Task: estimate the HSE06 hybrid DFT result for tetragonal RhV$_7$ (space group I4/mmm, #139).
Answer: electronic DOS in a window of about ±0.2 eV centered on the Fermi energy 0.625 states/eV per atom

Task: estimate the r2SCAN+rVV10 result for monoclinic TaTiSe$_4$ (space group C2/m, #12).
Answer: electronic DOS in a window of about ±0.2 eV centered on the Fermi energy 0.419 states/eV per atom

Measurements on unstrained FeSrO3 (perovskite, Pm-3m) find an ordered moment of 2.7 μB (for Fe, 77 K, helical spin structure).
Task: estimate the HSE06 hybrid DFT result for cubic perovskite FeSrO$_3$ (space group Pm-3m, #221) (+2% biaxial strain parallel to (111), zero out-of-plane strain).
Answer: electronic DOS in a window of about ±0.2 eV centered on the Fermi energy 0.070 states/eV per atom, spin polarization near the Fermi level 99.99 % and maximum spin magnetic moment on a single atom 3.732 μB

Task: estimate the GGA-PBEsol result for monoclinic MoCo$_4$Nb (space group C2/m, #12).
Answer: electronic DOS in a window of about ±0.2 eV centered on the Fermi energy 1.318 states/eV per atom, spin polarization near the Fermi level -36.24 %, G$_{Hill}$ 94.97 GPa, E$_{VRH}$ 251.8 GPa, maximum spin magnetic moment on a single atom 0.735 μB and Poisson's ratio (Voigt–Reuss–Hill average) 0.326

Measurements on CoCsCl3 (P63/mmc) find an ordered moment of 3.11 μB (for Co, extrapolated to 0 K, by neutron diffraction, on a single crystal).
Q: What does GGA-PBEsol give for hexagonal CoCsCl$_3$ (space group P6$_3$/mmc, #194) ((0001)-plane biaxial strain: +1.5%)?
A: The electronic DOS in a window of about ±0.2 eV centered on the Fermi energy is 0.890 states/eV per atom, the spin polarization near the Fermi level is -98.02 %, the maximum spin magnetic moment on a single atom is 2.434 μB and the mean biaxial stress (tension positive) is 0.542 GPa.

Task: estimate the mTASK result for Zn3NbAu4 (space group P4/mmm).
Answer: electronic DOS in a window of about ±0.2 eV centered on the Fermi energy 0.344 states/eV per atom

Q: What does rev-vdW-DF2 give for W6S3O (space group Amm2)?
A: The electronic DOS in a window of about ±0.2 eV centered on the Fermi energy is 0.737 states/eV per atom.

Q: What does WC give for cubic GaIr$_2$Sc (space group Fm-3m, #225)?
A: The electronic DOS in a window of about ±0.2 eV centered on the Fermi energy is 0.108 states/eV per atom.

Task: estimate the rVV10 result for tetragonal Sb$_3$S$_2$ (space group I4/mmm, #139).
Answer: electronic DOS in a window of about ±0.2 eV centered on the Fermi energy 0.588 states/eV per atom

Task: estimate the revTPSS result for tetragonal Al$_3$LaMg$_4$ (space group P4/mmm, #123) (-3% biaxial strain parallel to (100), zero out-of-plane strain).
Answer: electronic DOS in a window of about ±0.2 eV centered on the Fermi energy 0.359 states/eV per atom

In the lab, GaFe3 (Fm-3m) shows an ordered moment of 2.18 μB (for Fe, 298 K, site D).
Task: estimate the r2SCAN meta-GGA result for D019 GaFe$_3$ (up-up-down spin configuration).
Answer: electronic DOS in a window of about ±0.2 eV centered on the Fermi energy 1.010 states/eV per atom, spin polarization near the Fermi level 23.84 % and maximum spin magnetic moment on a single atom 2.568 μB

Q: What does HSE06 hybrid DFT give for ZrTaN2 (space group Pmma) (on the lattice of TaNbN2)?
A: The electronic DOS in a window of about ±0.2 eV centered on the Fermi energy is 0.274 states/eV per atom.

Task: estimate the BLYP result for orthorhombic CrVB$_2$ (space group Amm2, #38) (+2.25% biaxial strain parallel to (001), zero out-of-plane strain).
Answer: electronic DOS in a window of about ±0.2 eV centered on the Fermi energy 0.599 states/eV per atom and average Fermi velocity 3.296 10⁵ m/s

Q: What does N12 give for monoclinic Hf$_2$CN (space group C2/m, #12)?
A: The electronic DOS in a window of about ±0.2 eV centered on the Fermi energy is 0.221 states/eV per atom.

Q: What does OFR2 give for trigonal BiInAu$_2$Ni (space group P3m1, #156)?
A: The electronic DOS in a window of about ±0.2 eV centered on the Fermi energy is 0.536 states/eV per atom.

Q: What does SCAN give for hexagonal CuLaGe (space group P-6m2, #187) ((0001)-plane biaxial strain: +1.5%)?
A: The electronic DOS in a window of about ±0.2 eV centered on the Fermi energy is 0.548 states/eV per atom, the average Fermi velocity is 2.605 10⁵ m/s, the energy relative to the unstrained structure is 5.158 meV per atom and the mean biaxial stress (tension positive) is 2.752 GPa.

Q: What does GGA-PBEsol give for Ti3MoN4 (space group R-3m) (+3% biaxial strain in the (0001) plane)?
A: The electronic DOS in a window of about ±0.2 eV centered on the Fermi energy is 0.496 states/eV per atom, the energy relative to the unstrained structure is 24.70 meV per atom and the mean biaxial stress (tension positive) is 13.99 GPa.

Task: estimate the WC result for tetragonal BiMnLi (space group P4/nmm, #129) (remark: not the ground state).
Answer: electronic DOS in a window of about ±0.2 eV centered on the Fermi energy 0.645 states/eV per atom, spin polarization near the Fermi level -42.20 % and maximum spin magnetic moment on a single atom 4.238 μB

Q: What does WC give for Ti2TaRh (space group Ama2)?
A: The electronic DOS in a window of about ±0.2 eV centered on the Fermi energy is 1.103 states/eV per atom.

Q: What does DFT-LDA give for NbS2 (space group R-3m)?
A: The electronic DOS in a window of about ±0.2 eV centered on the Fermi energy is 0.634 states/eV per atom and the average Fermi velocity is 4.200 10⁵ m/s.

Task: estimate the HSE12s result for monoclinic MgSr$_2$GeN (space group P2$_1$/m, #11) (remark: doubtful).
Answer: electronic DOS in a window of about ±0.2 eV centered on the Fermi energy 0.423 states/eV per atom

Q: What does GGA-PBEsol give for trigonal Al$_2$Ni$_3$PdTa$_2$ (space group P3m1, #156) (remark: doubtful: the average over energy may be far from the value at the Fermi level itself, and can even change the other way)?
A: The electronic DOS in a window of about ±0.2 eV centered on the Fermi energy is 0.545 states/eV per atom.

Q: What does HSE06 hybrid DFT give for cubic GaNiCoTa (space group F-43m, #216) (at the lattice parameters of TaCoNiAl)?
A: The electronic DOS in a window of about ±0.2 eV centered on the Fermi energy is 0.353 states/eV per atom, the spin polarization near the Fermi level is -22.84 %, the G$_{Hill}$ is 54.95 GPa, the E$_{VRH}$ is 152.4 GPa, the second-order elastic constant C$_{11}$ is 238.2 GPa and the second-order elastic constant C$_{12}$ is 218.5 GPa.

Task: estimate the GGA-PBEsol result for TbTe (space group Fm-3m) (+2% biaxial strain in the (110) plane) (remark: doubtful: the cells may be in different spin or electronic states, so their differences needn't come from the stated change).
Answer: electronic DOS in a window of about ±0.2 eV centered on the Fermi energy 3.973 states/eV per atom, average Fermi velocity 0.795 10⁵ m/s, spin polarization near the Fermi level -89.90 %, maximum spin magnetic moment on a single atom 5.498 μB and energy relative to the unstrained structure -2.766 meV per atom